Simulation summary

[SevenNet-0 (machine-learned potential)] Ti4AlSi3 in Pm: Hill-averaged shear modulus G_H = 55.10 GPa, Young's modulus E in the Hill approximation = 144.8 GPa, Voigt-Reuss-Hill Poisson ratio ν_VRH = 0.314
[AM05] Cs4I12Pb3Sn in No. 87 (remark: doubtful: it includes the strain energy of another functional's geometry): alloy formation enthalpy from the P4/mbm parent compounds CsSnI3 and CsPbI3 = 0.602 meV per atom
[r2SCAN] CNNbTi in No. 123, N(C)^{0}, 32-atom cell, from the pure elements (remark: doubtful): E_form = -1.31 eV
[PBE] Al2BP3 in No. 6 (remark: doubtful): electron band mass = 0.41 m0
[LDA] GeN8Si3Sn2 in No. 6: formation energy from the elements = -0.79 eV per atom
[HSE06@PBE] (0001)-oriented ordered Si0.5Ge0.5 surface in No. 194, 19.3 Å film, hydrogen-capped: calculated energy band gap = 1.39 eV [measured: Si0.5Ge0.5 (alloy, amorphous): optical gap 1.43 eV (film, hydrogenated a-Si,Ge:H, about 50 at.% Ge, magnetron sputtered, Tauc plot)]
[MACE-MPA-0 (machine-learned potential)] Sn4S5Se3 in R3m, neutral Sn vacancy (next to 3 S and 3 Se), 24-atom cell, from the pure elements: E_form = 4.70 eV
[r2SCAN+D3(BJ)] HSi in No. 164, 2D sheet, 2 layers: calculated direct band gap = 2.546 eV
[PBE] ordered Ga0.5Al1.5O3 in No. 146, Sn(Al) (site 1 of 3), 1 in 12: total spin magnetic moment of the cell = 0.926 μ_B, largest on-site spin moment = 0.666 μ_B
[r2SCAN] (0 0 1)-oriented IrSi surface in No. 198, 7.1 Å film: vacuum work function = 4.74 eV [measured: IrSi (Pnma): work function 5.08 eV (photoemission in UHV)]
[PBEsol] (0 0 1)-oriented Cu2Pt surface in No. 139, 9.8 Å film: vacuum work function = 4.52 eV
[PET-OMAD-S (machine-learned potential)] AgGaTe2 in I-42d: formation energy from the elements = -0.21 eV per atom [measured: formation enthalpy -140.2 kJ/mol]
[PBE0] Ba2SrP2O8 in R-3m, neutral He interstitial, 26-atom cell: calculated maximum bandgap in the neighbourhood of the Fermi energy = 8.005 eV, calculated energy of the lowest unoccupied state relative to the highest occupied state = 8.005 eV
[r2SCAN] In2SSe3Zn2 in No. 123 (remark: doubtful: the cell and its end members may not have kept one structure): alloy formation enthalpy from the Pm-3m parent compounds In4Se3S and Zn4Se3S = 11.60 meV per atom
[PET-OMat-S (machine-learned potential)] (1 1 1)-oriented Si surface, 15.8 Å film, hydrogen-capped: surface formation energy with respect to the bulk and H2 molecules = 0.062 J/m^2
[PBE] Ge5Si in No. 4, Mn(Si), 1 in 4: total spin magnetic moment of the cell = 3 μ_B, largest on-site spin moment = 3.126 μ_B
[mBJ] N2OSi2 in No. 36, S(N), 1 in 12: total spin magnetic moment of the cell = 1 μ_B, largest on-site spin moment = 0.282 μ_B
[PBEsol] F4KLa in No. 31: unit-cell parameter a = 3.819 angstrom, lattice constant b = 6.870 angstrom, c lattice constant = 7.347 angstrom
[r2SCAN] Co2FeMn in No. 99: net magnetic moment μ = 2.27 μB/atom
[LDA] (11-20)-oriented AgAsSr surface in No. 194, 8.9 Å film: calculated energy band gap = 0.22 eV
[PBE] (1 0 0)-oriented MnP-type AsMo surface, 9.1 Å film: mean nearest-neighbour (NN) spacing = 2.548 angstrom, film thickness (nucleus to nucleus) = 8.161 angstrom, closest atom–atom distance = 2.509 angstrom
[PBEsol] SnGe4SiN8 in Pm: Hill-averaged shear modulus G_H = 61.21 GPa, Young's modulus E in the Hill approximation = 164.9 GPa, Voigt-Reuss-Hill Poisson ratio ν_VRH = 0.347, Vickers hardness (empirical model) = 9.242 GPa
[PET-OMat-S+D3(BJ) (machine-learned potential)] Ge3Si3N8 in R3, neutral H interstitial, 28-atom cell, from the pure elements: E_form = 0.54 eV
[PBE] Ga2La in No. 191: cell volume per atom = 24.3 Å^3/atom [measured: volume 23.72 Å³/atom (293 K, diffraction)]
[Tersoff (force field)] ordered Si0.75Ge0.25 in No. 115: ΔH_mix from the Fd-3m end members Ge and Si = 5.782 meV per atom
[PBEsol] (1 0 0)-oriented As2Ga3P surface in No. 119, 4.0 Å film: E_vac − E_VBM = 5.24 eV
[LDA] (11-20)-oriented CoO2Pt surface in No. 166, 8.4 Å film: net magnetic moment μ = 0.14 μB/atom
[rev-vdW-DF2] BrIPb in No. 156, 2D sheet, 3 layers (remark: doubtful): conduction band minimum below the vacuum level = 4.05 eV
[PBEsol] ordered Mg0.5Zn0.5Ag3 in No. 123, Al(Mg), 1 in 4: substitutional energy = 0.25 eV
[PBEsol] BaCClHf in No. 160, Sr(Ba), 14.3% Sr: DOS within ~0.4 eV of E_F = 0.366 states/eV per atom
[LDA] ZrTiO4 in C2/m, (110) surface, 7.4 Å film: E_vac − E_VBM = 7.31 eV
[PBE] S6Ta2V, 2D sheet: net magnetic moment μ = 0.16 μB/atom